We ran DFT-HSE06 on trigonal Ba₃Bi₂ in P3̄m1 and found that its lowest zone-centre optic mode frequency (negative when imaginary) is 49.32 cm⁻¹.

We ran DFT-r2SCAN on orthorhombic MoO₈V₂ in Cmm2 (under biaxial strain of -2% in the (001) plane) (remark: doubtful: two programs disagree under PBEsol) and found that its c lattice constant is 4.359 Å, its shortest V nearest-neighbour distance is 1.575 Å and its ε_⊥ (normal to the (001) plane) is 5.165 %. Measurements on MoO8V2 (Cmm2) find a = 3.62, b = 19.4, c = 4.13 Å (diffraction, on the paper's own axes).

When monoclinic SbScSe₃ in P2₁/m (+2% axial strain in the [100] direction) is calculated with HSE06+D3(BJ), the cell volume per atom is 25 Å³/atom.

When Y2ScPt6Pd3 in C2/m (+0.75% biaxial strain in the (010) plane) is calculated with DFT-r2SCAN, the lowest zone-centre optic mode frequency (negative when imaginary) is 67.67 cm⁻¹.

When tetragonal AuCs₂CuI₆ in I4/mmm is calculated with DFT-PBEsol, the theoretical VBM–CBM gap is 0.6 eV.

When monoclinic Au₂BiCsK₃Sb in Pm is calculated with DFT-r2SCAN, the D_calc is 5.459 g cm⁻³, the average nearest-neighbor distance is 3.129 Å, the a-axis length is 6.414 Å, the lattice constant b is 6.864 Å, the c lattice constant is 7.121 Å and the angle between the a and c axes of the conventional cell is 108.9 degrees.

When orthorhombic Au₆Ga₃Nb₂Ta in Cmmm is calculated with HSEsol, the DOS near E_F (about ±0.4 eV) is 0.383 states/eV per atom.

When orthorhombic NbO₁₀TaV₂ in Amm2 is calculated with DFT-PBEsol, the cell volume per atom is 15 Å³/atom.